First-principles data

AM05 predicts that a (100)-oriented tetragonal MgHg<sub>4</sub>Se<sub>5</sub> surface (space group I-4m2) (8.7 Å thick) has a valence band maximum below the vacuum level of 5.38 eV.
r2SCAN meta-GGA predicts that neutral Pt<sub>Pd</sub> in orthorhombic PtPdAl (space group Pnma) (24 atoms per supercell) has an average displacement of first-nearest-neighbor atoms away from the defect site of 0.002 Å and a maximum host-atom displacement of 0.016 Å.
GGA-PBEsol predicts that Ca<sub>Sr</sub> in tetragonal SrZn<sub>2</sub>Al<sub>6</sub> (space group P4/mmm) (1 out of 4) (remark: doubtful) has a density of states within about 0.4 eV of the Fermi energy of 0.410 states/eV per atom.
N12 predicts that Cu substituting for Fe in Ta3W2Fe (space group P4/mmm) (1 in 4) (remark: doubtful: it includes the strain energy of another functional's geometry) has a ΔE<sub>sub</sub> of 1.05 eV.
HSE06 hybrid DFT gives a (11-20)-oriented trigonal UBi<sub>2</sub>O<sub>6</sub> surface (space group P-3m1) (5.8 Å thick) a γ<sub>surf</sub> of 0.23 J/m².
GGA-PBEsol predicts that Ga substituting for In in Sc2InN3 (space group P2/m) (1 in 4) has a ΔE<sub>sub</sub> of -0.53 eV.
MACE-MPA-0 (machine-learned potential) predicts that cubic CoAsTe (space group P2<sub>1</sub>3) has an aggregate compressional wave velocity V<sub>P</sub> of 5.130 km s⁻¹, a shear sound speed (polycrystalline) of 3.028 km s⁻¹ and a Debye temperature Θ<sub>D</sub> from the average sound velocity of 377.6 K.
HSE06 hybrid DFT gives orthorhombic RuNi<sub>2</sub>Cu<sub>2</sub>Al<sub>5</sub> (space group Amm2) a mean atomic volume of 12.6 Å3/atom.
HSEsol predicts that Co<sub>Mn</sub> (15-fold site) in hexagonal Mn<sub>5</sub>Si<sub>3</sub> (space group P6<sub>3</sub>/mcm) (1 out of 20) has a density of states within about 0.4 eV of the Fermi energy of 0.300 states/eV per atom, a spin polarization near the Fermi level of -29.03 % and a largest local magnetic moment (spin contribution) of 3.710 Bohr magnetons.
HSE06 hybrid DFT gives Ti<sub>Sc</sub> in monoclinic ScGaAlInN<sub>4</sub> (space group Pm) (1 out of 4) a computed largest gap near E<sub>F</sub> of 2.808 eV and a computed E<sub>gap</sub> (HOMO-LUMO) of 0.000 eV.
MACE-MPA-0 (machine-learned potential) gives tetragonal Ba<sub>4</sub>Mg<sub>3</sub> (space group I4/mmm) a softest optical mode frequency at q = 0 (negative if unstable) of 30.24 cm^-1.
rev-vdW-DF2 predicts that neutral V<sub>Ti</sub> (site 2 of 3) in monoclinic Ti<sub>5</sub>Se<sub>8</sub> (space group C2/m) (26 atoms per supercell) has a density of states within about 0.4 eV of the Fermi energy of 0.512 states/eV per atom.
vdW-DF-cx gives a thin (100)-oriented layer of Pt<sub>5</sub>Ag<sub>6</sub> (≈9-Å-thick layer, film plane {211} in the underlying cubic frame, outermost Pt exchanged for Ni) an electron work function of 4.57 eV.
HSE06 hybrid DFT predicts that a 2D slab of In<sub>2</sub>Ga<sub>4</sub>Te<sub>5</sub>Se (remark: doubtful) has a valence band maximum below the vacuum level of 5.56 eV.
MACE-MPA-0 (machine-learned potential) gives neutral Se<sub>Mo</sub> (next to 4 Se and 2 Te) in monoclinic WMo<sub>3</sub>Se<sub>7</sub>Te (space group Pm) (pure-element reservoirs, 24-atom supercell) (remark: doubtful: it includes the strain energy of another functional's geometry) an energy of formation of 3.86 eV.
HSE06 hybrid DFT gives cubic Mn<sub>4</sub>Ir<sub>7</sub>Ge<sub>6</sub> (space group Im-3m) (remark: not the ground state) a density of states within about 0.4 eV of the Fermi energy of 0.257 states/eV per atom, a spin polarization near the Fermi level of 53.68 % and a largest local magnetic moment (spin contribution) of 4.439 Bohr magnetons. Measurements on it find an ordered moment of 4.11 μB (for Mn, 10 K, neutron powder diffraction).